Calculated properties

Task: estimate the HSE06 hybrid DFT result for CsTl2TaS4 (P-421c).
Answer: computed energy gap 3.2 eV

Q: What does DFT (PBE) give for NiBeB (Cmcm, #63)?
A: The shear elastic modulus is 106.5 GPa and the Young's modulus is 270 GPa.

Q: What does DFT (PBE) give for WFeB (P-62m)?
A: The maximum local magnetic moment is 1.28 μB, the spontaneous magnetization is 0.00 T, the modulus of the electron spin polarization P(EF) is 0.0 % and the lowest energy among non-FM spin configurations, referenced to FM is -6 meV per magnetic atom.
Experiment gives WFeB (Pnma) an ordered moment of 0.8 μB (for Fe, 8 K, neutron powder diffraction).

Q: What does r2SCAN meta-GGA give for CuFe3O6 (R-3)?
A: The maximum local magnetic moment is 3.69 μB, the spontaneous magnetization is 0.36 T and the lowest energy among non-FM spin configurations, referenced to FM is -193 meV per magnetic atom.

Task: estimate the DFT (PBE) result for Zn2VO4 (Imma, #74).
Answer: average volume per atom 11 Å3/atom

Q: What does HSE06 hybrid DFT give for Mg2ZnN2 (P6_3/mmc, #194)?
A: The average volume per atom is 12 Å3/atom.

Q: What does r2SCAN meta-GGA give for ThTaN3 (R3c, #161)?
A: The E_f is -1.7 eV/atom.

Task: estimate the r2SCAN+U result for MgMnCrO4 (C2/c, #15).
Answer: maximum local magnetic moment 3.33 μB, spontaneous magnetization 0.00 T and lowest energy among non-FM spin configurations, referenced to FM -37 meV per magnetic atom

Q: What does r2SCAN+U+rVV10 give for Co3CrI8 (C2/m, #12)?
A: The maximum local magnetic moment is 3.72 μB, the spontaneous magnetization is 0.00 T and the lowest energy among non-FM spin configurations, referenced to FM is -9.3 meV per magnetic atom.

Task: estimate the DFT (PBEsol) result for AcTaO4 (C2/c).
Answer: αK_T (PBEsol, 300 K) 3.77 MPa/K

Q: What does r2SCAN meta-GGA give for Sr2ScPaO6 (P2_1/c, #14)?
A: The density is 6.24 g cm⁻³ and the cohesive energy is 6.75 eV/atom.

Q: What does r2SCAN+rVV10 give for Hg2TeSe (P3221)?
A: The E_f is -0.2 eV/atom.

Task: estimate the DFT (PBE) result for Be2PO2F5 (Cm, #8).
Answer: magnetization M 0.0 μ_B/atom

Q: What does r2SCAN meta-GGA give for TlCuF3 (P4/mmm)?
A: The density is 7.80 g cm⁻³, the formation energy ΔEcp relative to the most competing phases is 36 meV atom⁻¹ and the cohesive energy is 3.60 eV/atom.

Q: What does r2SCAN meta-GGA give for Cr3F8 (Immm, #71)?
A: The average volume per atom is 13 Å3/atom.

Task: estimate the r2SCAN meta-GGA result for CsCo2AsTe (I4mm, #107).
Answer: average volume per atom 26 Å3/atom

Q: What does r2SCAN+rVV10 give for Mn2O3 (manganese(III) oxide) (C2/c, #15)?
A: The E_f is -2.1 eV/atom.
Measurements on Mn2O3 (Sc2O3 type, Ia-3) find a formation enthalpy of -957 kJ/mol (298 K).

Q: What does HSE06 hybrid DFT give for Cs2MgF4 (I4/mmm, #139)?
A: The computed smallest direct band-gap energy Eg,dir is 8.76 eV.

Task: estimate the r2SCAN meta-GGA result for Ca2Rh3Si (R-3m).
Answer: magnetization M 0.0 μ_B/atom

Task: estimate the HSE06 hybrid DFT result for Cs2CrSiN4 (F-43m, #216).
Answer: computed smallest direct band-gap energy Eg,dir 1.74 eV

Task: estimate the vdW-DF3-opt2 result for KLaF4 (potassium lanthanum fluoride) (R-3m, #166).
Answer: density 3.97 g cm⁻³ and formation energy ΔEcp relative to the most competing phases 45 meV atom⁻¹

Task: estimate the DFT (PBE) result for CeTi2Si2 (I4/mmm).
Answer: E_f -0.7 eV/atom

Q: What does DFT (PBE) give for K2HfTe3 (C2/m, #12)?
A: The E_f is -1.0 eV/atom.

Q: What does r2SCAN+rVV10 give for BaNi2Sb2 (C2/m, #12)?
A: The average volume per atom is 23 Å3/atom.